DFT-PBE run on GaInBN3 (Cm) finished: lattice constant a = 16.90 Å, lattice constant b = 3.135 Å, lattice constant c = 4.890 Å, density = 6.085 g/cm³, mean distance to the nearest neighbour = 1.778 Å, β of the conventional cell = 90.20 °
DFT-PBEsol run on FeBiLaScO6 (R3) finished: lattice constant a = 5.657 Å, lattice constant c = 13.83 Å, density = 7.078 g/cm³, mean distance to the nearest neighbour = 2.073 Å
DFT-PBEsol run on cubic perovskite MoPbO3 (Pm-3m), at 2 GPa finished: lattice constant a = 3.962 Å, density = 9.374 g/cm³, mean distance to the nearest neighbour = 2.145 Å, shortest distance from O to its first shell of neighbours = 1.981 Å, longest distance from O to its first shell of neighbours = 1.981 Å, change in volume = -0.938 %; vs observed: MoPbO3 (Pm-3m) at ambient pressure: a = 3.999 Å (neutron powder diffraction at room temperature)
DFT-PBEsol run on ZrCo2BaO6 (P4/mmm) finished: lattice constant a = 3.703 Å, lattice constant c = 7.559 Å, density = 7.088 g/cm³, mean distance to the nearest neighbour = 2.006 Å
DFT-PBEsol run on FeNi (R-3m) finished: lattice constant a = 3.947 Å, lattice constant c = 19.35 Å, density = 8.744 g/cm³, mean distance to the nearest neighbour = 2.393 Å, shortest distance from Ni to another atom = 2.382 Å; vs observed: FeNi (tetrataenite, P4/mmm): density 8.28 g/cm³
DFT-PBEsol run on VInCGe (R3m) finished: lattice constant a = 3.743 Å, lattice constant c = 18.37 Å, density = 5.596 g/cm³, mean distance to the nearest neighbour = 2.064 Å
DFT-PBE run on β-digallium triselenide finished: lattice constant a = 6.810 Å, lattice constant b = 11.98 Å, lattice constant c = 6.774 Å, density = 4.773 g/cm³, mean distance to the nearest neighbour = 2.425 Å, β of the conventional cell = 108.6 °; vs observed: a = 6.661, b = 11.652, c = 6.649 Å (X-ray powder diffraction, on the paper's own axes)
DFT-r2SCAN run on CdPbSeTe (R3m), at 3 GPa finished: lattice constant a = 4.260 Å, lattice constant c = 20.82 Å, density = 8.009 g/cm³, mean distance to the nearest neighbour = 2.937 Å, shortest distance from Se to its first shell of neighbours = 2.850 Å, longest distance from Se to its first shell of neighbours = 3.049 Å
DFT-PBEsol run on Ge2Sb2SeTe4 (Cm) finished: lattice constant a = 13.27 Å, lattice constant b = 5.950 Å, lattice constant c = 9.340 Å, density = 6.187 g/cm³, mean distance to the nearest neighbour = 2.814 Å, β of the conventional cell = 134.6 °
DFT (LDA) run on ordered InBr0.5I0.5 (Cm) finished: lattice constant a = 15.11 Å, lattice constant b = 4.547 Å, lattice constant c = 12.88 Å, density = 5.850 g/cm³, mean distance to the nearest neighbour = 3.065 Å, β of the conventional cell = 122.9 °
DFT-r2SCAN run on HfNb3O8 (Immm), -0.8% biaxial strain in the (001) plane finished: lattice constant a = 6.007 Å, lattice constant b = 6.760 Å, lattice constant c = 6.989 Å, density = 6.847 g/cm³, mean distance to the nearest neighbour = 2.011 Å, shortest distance from Nb to its first shell of neighbours = 1.958 Å
DFT-PBE run on ordered Hf0.25Zr0.75O2 (I-42m), +0.75% biaxial strain parallel to (001) finished: lattice constant a = 5.153 Å, lattice constant c = 10.51 Å, density = 6.903 g/cm³, mean distance to the nearest neighbour = 2.083 Å, strain normal to the (001) plane = -0.302 %
PBE+D3(BJ) run on ordered W0.5Mo0.5S2 (R3m), uniaxial strain ∥ [1-100]: +0.75% finished: lattice constant a = 3.171 Å, lattice constant c = 36.01 Å, density = 6.511 g/cm³, mean distance to the nearest neighbour = 2.403 Å, shortest distance from W to its first shell of neighbours = 2.406 Å, longest distance from W to its first shell of neighbours = 2.413 Å
DFT-PBE run on InCu (P4/mmm) (remark: doubtful) finished: lattice constant a = 3.070 Å, lattice constant c = 3.767 Å
DFT-PBEsol run on MoW2Si6 (C222), at 12 GPa finished: lattice constant a = 4.501 Å, lattice constant b = 7.804 Å, lattice constant c = 6.500 Å, density = 9.194 g/cm³, mean distance to the nearest neighbour = 2.518 Å, shortest distance from Mo to its first shell of neighbours = 2.526 Å
DFT-r2SCAN run on TiZr2Ba3O9 (P4/mmm), uniaxial strain ∥ [110]: +0.5% finished: lattice constant a = 4.159 Å, lattice constant c = 12.36 Å, density = 6.108 g/cm³, mean distance to the nearest neighbour = 2.211 Å, shortest distance from Ba to its first shell of neighbours = 2.846 Å, longest distance from Ba to its first shell of neighbours = 2.978 Å
DFT-PBE run on tetragonal STO (I4/mcm) finished: lattice constant a = 5.564 Å, lattice constant c = 7.900 Å, density = 4.984 g/cm³, mean distance to the nearest neighbour = 2.115 Å, shortest distance from Sr to its first shell of neighbours = 2.677 Å, longest distance from Sr to its first shell of neighbours = 2.902 Å; vs observed: a = 5.511, c = 7.796 Å (diffraction); SrTiO3 (tausonite, cubic perovskite, Pm-3m): density 5.12 g/cm³
DFT-r2SCAN run on ordered Hf0.5Zr0.5C (Cm) finished: lattice constant a = 10.45 Å, lattice constant b = 4.673 Å, lattice constant c = 6.609 Å, density = 9.556 g/cm³, mean distance to the nearest neighbour = 2.325 Å, β of the conventional cell = 108.4 °
DFT-PBE run on gamma-tungsten(VI) oxide, +4.5% biaxial strain parallel to (001) finished: lattice constant a = 8.090 Å, lattice constant b = 7.893 Å, lattice constant c = 7.485 Å, density = 6.444 g/cm³, mean distance to the nearest neighbour = 1.813 Å, shortest distance from O to its first shell of neighbours = 1.775 Å; vs observed: WO3 (monoclinic, P21/c): a = 7.297, b = 7.528, c = 7.68 Å (powder, P21/n setting, XRD Rietveld refinement, on the paper's own axes); unstrained WO3 (P21/c): density 7.16 g/cm³ (crystalline, approximate)
rev-vdW-DF2 run on Sn3ZnO4 (R3m), at 1 GPa finished: lattice constant a = 3.721 Å, lattice constant c = 33.40 Å, density = 6.040 g/cm³, mean distance to the nearest neighbour = 2.149 Å, shortest distance from Zn to its first shell of neighbours = 2.013 Å, longest distance from Zn to its first shell of neighbours = 2.168 Å
DFT-PBE run on Cd6SSe2Te3 (Cm), -2.25% biaxial strain parallel to (001) finished: lattice constant a = 16.30 Å, lattice constant b = 4.407 Å, lattice constant c = 10.97 Å, density = 5.447 g/cm³, mean distance to the nearest neighbour = 2.685 Å, shortest distance from S to its first shell of neighbours = 2.581 Å
DFT-r2SCAN run on rocksalt tin(II) telluride, at 1.5 GPa finished: lattice constant a = 6.291 Å, density = 6.571 g/cm³, mean distance to the nearest neighbour = 3.146 Å, shortest distance from Sn to its first shell of neighbours = 3.146 Å, longest distance from Sn to its first shell of neighbours = 3.146 Å, change in volume = -3.107 %; vs observed: SnTe (cubic, Fm-3m) at ambient pressure: a = 6.298 Å, density 6.45 g/cm³
DFT-PBEsol run on GaAlP2 (Pmn21), +3% biaxial strain in the (001) plane finished: lattice constant a = 3.974 Å, lattice constant b = 7.946 Å, lattice constant c = 5.289 Å, density = 3.155 g/cm³, mean distance to the nearest neighbour = 2.382 Å, shortest distance from Al to its first shell of neighbours = 2.387 Å
DFT-PBEsol run on CuAuZr2Hf2 (C2/m) finished: lattice constant a = 11.68 Å, lattice constant b = 3.208 Å, lattice constant c = 6.421 Å, density = 11.47 g/cm³, mean distance to the nearest neighbour = 2.869 Å, β of the conventional cell = 105.6 °